Simulation summary

| formula | space group | system | theory | result | lab value |
|---|---|---|---|---|---|
| NbAs2 | C2/m | reaction: uptake_N2 | the RPA on a reaction (on r2SCAN's orbitals) | energy given off on taking up N2 by the RPA 1.07 eV per molecule | - |
| γ-copper(II) pyrovanadate | - | - | r2SCAN+U | volume 12.2 Å³ per atom | volume 12.24 Å³/atom (diffraction) |
| PdGa<sub>2</sub>O<sub>5</sub> | P2/m, #10 | - | r2SCAN | volume 11.0 Å³ per atom | - |
| Sr<sub>3</sub>Nb<sub>2</sub>As<sub>4</sub> | P-4m2, #115 | - | r2SCAN | energy of formation -0.88 eV per atom | - |
| Na<sub>2</sub>MnP<sub>5</sub>O<sub>15</sub> | P2<sub>1</sub>/m, #11 | - | r2SCAN+U | largest atomic moment 3.37 μB; magnetisation 0.00 T; lead of parallel spins over the best other order -3 meV per magnetic atom | - |
| hexagonal MnNiGe | P63/mmc | - | r2SCAN | shear modulus 67 GPa; Young's modulus 173 GPa | - |
| Co3S4 | Fd-3m | - | r2SCAN | density 4.81 g/cm³; energy above competing phases -43 meV/atom; cohesive energy 4.25 eV/atom | density 4.8772 g/cm³ (linnaeite, spinel type, 298 K, X-ray diffraction) |
| Sr<sub>2</sub>ReO<sub>4</sub> | I4/mmm, #139 | - | HSE06 | energy of formation -2.36 eV per atom | - |
| V<sub>4</sub>TcO<sub>8</sub> | R3m, #160 | - | r2SCAN | volume 10.3 Å³ per atom | - |
| MnFeSc2O6 | P321 | - | r2SCAN+U | energy of formation -2.89 eV per atom | - |
| FeHfZrS<sub>5</sub> | C2/m, #12 | - | r2SCAN+rVV10 | density 4.94 g/cm³; energy above competing phases 32 meV/atom; cohesive energy 5.57 eV/atom | - |
| LiMn<sub>2</sub>Ga | F-43m, #216 | - | r2SCAN | largest atomic moment 3.82 μB; magnetisation 0.04 T; size of the spin polarisation at Fermi level 21 %; lead of parallel spins over the best other order -430 meV per magnetic atom | - |
| calcium magnesium oxide | P4/mmm, #123 | - | r2SCAN | energy of formation -2.73 eV per atom | - |
| Sr<sub>2</sub>AgHgSnBi | P3m1, #156 | - | r2SCAN+rVV10 | energy of formation -0.69 eV per atom | - |
| Ti<sub>4</sub>MoGe<sub>3</sub> | I4/mcm, #140 | - | r2SCAN | volume 15.7 Å³ per atom | - |
| Ti<sub>8</sub>Tc<sub>3</sub>Ni<sub>5</sub>(110) surface | Pm-3m, #221 | - | r2SCAN | surface energy 2.16 J/m² | - |